Simulation summary

PBEsol run on CoPdB2 (P21/c), +2% uniaxial strain along [010] finished: a-axis lattice constant = 6.157 Å, unit-cell parameter b = 4.126 Å, lattice parameter c = 5.622 Å, theoretical density = 8.696 g cm⁻³, ⟨dNN⟩ = 1.969 Å, shortest B–neighbor distance in the first coordination shell = 1.722 Å
r²SCAN run on ZnHg4Se2Te3 (I-4m2), +0.5% (001) biaxial strain finished: a-axis lattice constant = 4.499 Å, lattice parameter c = 31.46 Å, theoretical density = 7.345 g cm⁻³, ⟨dNN⟩ = 2.708 Å, shortest Se–neighbor distance in the first coordination shell = 2.707 Å, maximum first-shell bond length around selenium = 2.708 Å
r²SCAN run on K2BaMnV2O8 (P-3m1), +1% biaxial strain in the (11-20) plane finished: a-axis lattice constant = 5.728 Å, lattice parameter c = 7.431 Å, theoretical density = 3.968 g cm⁻³, ⟨dNN⟩ = 1.953 Å, shortest V–neighbor distance in the first coordination shell = 1.684 Å, maximum first-shell bond length around vanadium = 1.735 Å [expt.: unstrained K2BaMnV2O8 (P-3m1): a = 5.734, c = 7.386 Å (293 K, diffraction)]
r²SCAN run on PdCu2Te6 (P-31m), +1.5% (0001) biaxial strain finished: a-axis lattice constant = 7.083 Å, lattice parameter c = 5.062 Å, theoretical density = 7.544 g cm⁻³, ⟨dNN⟩ = 2.719 Å, shortest Cu–neighbor distance in the first coordination shell = 2.727 Å, maximum first-shell bond length around copper = 2.727 Å
r2SCAN+rVV10 run on rock-salt germanium telluride, at a pressure of 2 GPa finished: a-axis lattice constant = 5.873 Å, theoretical density = 6.565 g cm⁻³, ⟨dNN⟩ = 2.937 Å [expt.: GeTe (cubic rock-salt, Fm-3m) at ambient pressure: a = 6 Å; GeTe (halite, Fm-3m) at ambient pressure: density 6.14 g/cm³]
r²SCAN run on Ti3NbC2N2 (R-3m), at 9 GPa finished: a-axis lattice constant = 3.030 Å, lattice parameter c = 29.71 Å, theoretical density = 6.084 g cm⁻³, ⟨dNN⟩ = 2.125 Å, shortest Ti–neighbor distance in the first coordination shell = 2.114 Å, maximum first-shell bond length around titanium = 2.151 Å
PBEsol run on NdZnPO (R-3m) finished: a-axis lattice constant = 3.909 Å, lattice parameter c = 30.36 Å, theoretical density = 6.364 g cm⁻³, ⟨dNN⟩ = 2.335 Å [expt.: a = 3.976, c = 30.955 Å (trigonal rhombohedral bilayer triangular lattice, hexagonal setting, X-ray diffraction)]
r2SCAN+rVV10 run on Ge2Ga2S5 (P-3m1), -3.6% biaxial strain in the (0001) plane finished: a-axis lattice constant = 3.500 Å, lattice parameter c = 15.41 Å, theoretical density = 4.522 g cm⁻³, ⟨dNN⟩ = 2.472 Å, shortest S–neighbor distance in the first coordination shell = 2.322 Å, maximum first-shell bond length around sulfur = 2.649 Å
PBEsol run on uranium digermanide (Cmmm), +4.5% (100) biaxial strain finished: a-axis lattice constant = 3.899 Å, unit-cell parameter b = 14.23 Å, lattice parameter c = 4.365 Å, theoretical density = 10.51 g cm⁻³, ⟨dNN⟩ = 2.815 Å, shortest U–neighbor distance in the first coordination shell = 2.869 Å [expt.: UGe2 (Cmmm): a = 3.997, b = 15.039, c = 4.087 Å (on the paper's own axes)]
PBEsol run on MgBe3Te4 (P-43m) finished: a-axis lattice constant = 5.832 Å, theoretical density = 4.703 g cm⁻³, ⟨dNN⟩ = 2.502 Å
PBEsol run on FePt6Cu (I4/mmm) finished: a-axis lattice constant = 5.440 Å, lattice parameter c = 7.678 Å, theoretical density = 18.85 g cm⁻³, ⟨dNN⟩ = 2.717 Å
PBEsol run on CoPt2Cu2 (P-3m1), uniaxial strain ∥ [0001]: -1.2% finished: a-axis lattice constant = 2.673 Å, lattice parameter c = 10.39 Å, theoretical density = 14.88 g cm⁻³, ⟨dNN⟩ = 2.545 Å, shortest Pt–neighbor distance in the first coordination shell = 2.589 Å, maximum first-shell bond length around platinum = 2.673 Å
r²SCAN run on Mg2PSb3 (Cmc21) finished: a-axis lattice constant = 13.56 Å, unit-cell parameter b = 7.679 Å, lattice parameter c = 7.191 Å, theoretical density = 3.945 g cm⁻³, ⟨dNN⟩ = 2.622 Å
r²SCAN run on GeBi2Se2Te2 (R-3m) finished: a-axis lattice constant = 4.192 Å, lattice parameter c = 39.67 Å, theoretical density = 7.457 g cm⁻³, ⟨dNN⟩ = 2.905 Å, shortest Bi–neighbor distance in the first coordination shell = 2.900 Å, maximum first-shell bond length around bismuth = 2.900 Å
r²SCAN run on Pb7SSe5Te (R3m), uniaxial strain ∥ [0001]: -1.5% finished: a-axis lattice constant = 4.407 Å, lattice parameter c = 74.02 Å, theoretical density = 8.024 g cm⁻³, ⟨dNN⟩ = 3.079 Å, shortest Se–neighbor distance in the first coordination shell = 3.080 Å, maximum first-shell bond length around selenium = 3.092 Å
rev-vdW-DF2 run on SnPd2Te3Se3 (P3m1) finished: a-axis lattice constant = 4.000 Å, lattice parameter c = 15.58 Å, theoretical density = 7.316 g cm⁻³, ⟨dNN⟩ = 2.719 Å
r²SCAN run on Cd3STe2 (Imm2), -2% (001) biaxial strain finished: a-axis lattice constant = 4.396 Å, unit-cell parameter b = 13.20 Å, lattice parameter c = 6.466 Å, theoretical density = 5.529 g cm⁻³, ⟨dNN⟩ = 2.641 Å, shortest Cd–neighbor distance in the first coordination shell = 2.545 Å
HSE06 run on Bi2SO5 (P1) finished: a-axis lattice constant = 4.163 Å, unit-cell parameter b = 4.263 Å, lattice parameter c = 6.996 Å, theoretical density = 7.479 g cm⁻³, ⟨dNN⟩ = 1.826 Å, shortest S–neighbor distance in the first coordination shell = 1.481 Å
r²SCAN run on Tl2SbBi (P-4m2) finished: a-axis lattice constant = 4.801 Å, lattice parameter c = 6.826 Å, theoretical density = 7.804 g cm⁻³, ⟨dNN⟩ = 2.932 Å
HSE06 run on Pb5SSe4 (C2/m), -1% (001) biaxial strain finished: a-axis lattice constant = 14.23 Å, unit-cell parameter b = 4.289 Å, lattice parameter c = 10.69 Å, theoretical density = 8.091 g cm⁻³, ⟨dNN⟩ = 3.027 Å, shortest S–neighbor distance in the first coordination shell = 2.990 Å
PBEsol run on MnCo3Pd (Imm2) (remark: doubtful) finished: a-axis lattice constant = 2.527 Å, unit-cell parameter b = 3.465 Å, lattice parameter c = 12.82 Å, theoretical density = 10.00 g cm⁻³, ⟨dNN⟩ = 2.409 Å
r²SCAN run on Fe4Pt5Ni (P4/mmm), at a pressure of 3 GPa finished: a-axis lattice constant = 2.715 Å, lattice parameter c = 18.42 Å, theoretical density = 15.38 g cm⁻³, ⟨dNN⟩ = 2.656 Å, shortest Pt–neighbor distance in the first coordination shell = 2.629 Å, maximum first-shell bond length around platinum = 2.715 Å
r²SCAN run on MoRuCo (Amm2), -1% (001) biaxial strain finished: a-axis lattice constant = 4.182 Å, unit-cell parameter b = 2.643 Å, lattice parameter c = 13.98 Å, theoretical density = 11.00 g cm⁻³, ⟨dNN⟩ = 2.568 Å, shortest Mo–neighbor distance in the first coordination shell = 2.560 Å
HSE06 run on CsAuS (Cmcm) finished: a-axis lattice constant = 7.098 Å, unit-cell parameter b = 8.589 Å, lattice parameter c = 6.954 Å, theoretical density = 5.670 g cm⁻³, ⟨dNN⟩ = 2.735 Å
HSE06+D3 run on C4H20B4Cl2N2O6 (P-1), uniaxial strain ∥ [010]: +1.6% finished: a-axis lattice constant = 5.218 Å, unit-cell parameter b = 8.697 Å, lattice parameter c = 9.167 Å, theoretical density = 1.412 g cm⁻³, ⟨dNN⟩ = 1.152 Å, shortest H–neighbor distance in the first coordination shell = 0.981 Å
HSE06 run on Ag2GeSSe2 (Cmc21), +1.2% (001) biaxial strain finished: a-axis lattice constant = 12.60 Å, unit-cell parameter b = 7.332 Å, lattice parameter c = 6.507 Å, theoretical density = 5.285 g cm⁻³, ⟨dNN⟩ = 2.409 Å, shortest Ag–neighbor distance in the first coordination shell = 2.613 Å
r²SCAN run on Nb2Ru5Al (Pmmm) finished: a-axis lattice constant = 3.538 Å, unit-cell parameter b = 4.051 Å, lattice parameter c = 8.198 Å, theoretical density = 10.15 g cm⁻³, ⟨dNN⟩ = 2.669 Å
PBEsol run on Co2Al5 (R-3m), spin-restricted finished: a-axis lattice constant = 2.753 Å, lattice parameter c = 43.68 Å, theoretical density = 4.392 g cm⁻³, ⟨dNN⟩ = 2.524 Å [expt.: Co2Al5 (P63/mmc): density 4.329 g/cm³ (X-ray)]
r²SCAN run on La2Cu3Sn6 (I4mm) finished: a-axis lattice constant = 4.506 Å, lattice parameter c = 26.00 Å, theoretical density = 7.429 g cm⁻³, ⟨dNN⟩ = 2.778 Å
PBEsol run on MnFe4 (C2/m), +2.4% (001) biaxial strain finished: a-axis lattice constant = 11.84 Å, unit-cell parameter b = 4.056 Å, lattice parameter c = 2.380 Å, theoretical density = 8.187 g cm⁻³, ⟨dNN⟩ = 2.380 Å, shortest Fe–neighbor distance in the first coordination shell = 2.380 Å
r²SCAN run on strontium indate (Ama2), +0.75% (001) biaxial strain finished: a-axis lattice constant = 9.015 Å, unit-cell parameter b = 9.457 Å, lattice parameter c = 5.850 Å, theoretical density = 5.078 g cm⁻³, ⟨dNN⟩ = 2.101 Å, shortest In–neighbor distance in the first coordination shell = 2.032 Å
r²SCAN run on Be2C (Fm-3m) finished: a-axis lattice constant = 4.321 Å, theoretical density = 2.473 g cm⁻³, ⟨dNN⟩ = 1.871 Å [expt.: a = 4.33 Å (CaF2 type), density 2.43 g/cm³ (antifluorite)]